DFT-PBEsol predicts that a (100)-oriented Ni3Sn surface (I4/mmm) (slab thickness = 7.5 Å) has a computed electronic band gap of 0.0 eV. Measurements on bulk Ni3Sn (P63/mmc) find a band gap of 0 eV (a metal, no gap).